When ErCuGe [No. 186] is calculated with DFT-PBEsol, the volume is 18.2 Å³ per atom.
We ran rVV10 on HfZrS3Se [No. 12] and found that its volume is 23.7 Å³ per atom.
We ran HSE06+D3 on Pt3SeS5 [Cm] and found that its volume is 19.0 Å³ per atom.
We ran MACE-MPA-0+D3(BJ) (machine-learned potential) on In2Ga4Te3Se3 [Cm] and found that its volume is 28.6 Å³ per atom.
We ran DFT-r2SCAN on CsPbInBrCl5 [No. 1] and found that its volume is 37.7 Å³ per atom.
We ran DFT-HSE06 on RbKSe5 [No. 8] and found that its volume is 31.1 Å³ per atom.
We ran PET-OMat-S (machine-learned potential) on Cu4Si [No. 87] and found that its volume is 11.9 Å³ per atom.
When HfRu2Si2 [No. 139] is calculated with DFT-r2SCAN, the volume is 15.3 Å³ per atom.
We ran PET-OMAD-S (machine-learned potential) on Pd6CuAg3Sb2 [No. 8] and found that its volume is 15.8 Å³ per atom.
We ran rev-vdW-DF2 on Ta2WTe4S2 [No. 8] and found that its volume is 24.1 Å³ per atom.
We ran DFT-PBEsol on PdAu2In4 [No. 2] and found that its volume is 21.2 Å³ per atom.
When La4SOSe4 [Amm2] is calculated with DFT (LDA), the volume is 24.9 Å³ per atom.
We ran MACE-MPA-0 (machine-learned potential) on Ba5TaNb3O15 [P3m1] and found that its volume is 15.0 Å³ per atom.
When SrMg2Ag [Cmcm] is calculated with DFT-PBEsol, the volume is 26.1 Å³ per atom.
We ran DFT-PBEsol on Ta5Al [No. 10] and found that its volume is 17.3 Å³ per atom.
We ran DFT-r2SCAN on CaY3 [No. 187] and found that its volume is 35.4 Å³ per atom.
We ran DFT-r2SCAN on TaRh [No. 51] and found that its volume is 15.6 Å³ per atom.
We ran WC on AlB2-type tantalum diboride and found that its volume is 9.1 Å³ per atom. Experimentally, it has a volume of 8.90 Å³/atom (diffraction).
We ran DFT-r2SCAN on Zr4NiCu [No. 124] and found that its volume is 18.7 Å³ per atom.
We ran DFT-PBEsol on WC-type hafnium monosulfide [No. 187] and found that its volume is 16.6 Å³ per atom.
We ran PET-OMat-S (machine-learned potential) on Li3AcAs2 [No. 12] and found that its volume is 20.6 Å³ per atom.
When Zr3C2N [No. 164] is calculated with DFT-PBEsol, the volume is 12.4 Å³ per atom.
When MoVSe2Te2 [Pm] is calculated with r2SCAN+rVV10, the volume is 23.2 Å³ per atom.
When AuAg4 [No. 87] is calculated with DFT-PBEsol, the volume is 16.7 Å³ per atom.
We ran PET-OMAD-S (machine-learned potential) on Zr2AsN [No. 123] and found that its volume is 16.1 Å³ per atom.
When Fr2NaAlCl6 [Fm-3m] is calculated with DFT-r2SCAN, the volume is 28.1 Å³ per atom.
When TiAu3Zn2 [No. 123] is calculated with DFT-r2SCAN, the volume is 16.1 Å³ per atom.
When NbVAu [No. 65] is calculated with TM, the volume is 16.0 Å³ per atom.
When gallium(II) oxide [No. 44] is calculated with DFT-PBEsol, the volume is 15.3 Å³ per atom.
We ran PET-OMat-S (machine-learned potential) on Hf2FePtSb2 [No. 122] and found that its volume is 20.1 Å³ per atom.
We ran DFT-PBEsol on LuVO3 [No. 62] and found that its volume is 10.6 Å³ per atom.
We ran DFT-r2SCAN on Ba3Ge4 [No. 71] and found that its volume is 30.6 Å³ per atom. Experiment gives Ba3Ge4 (Cmmm) a volume of 31.12 Å³/atom (diffraction).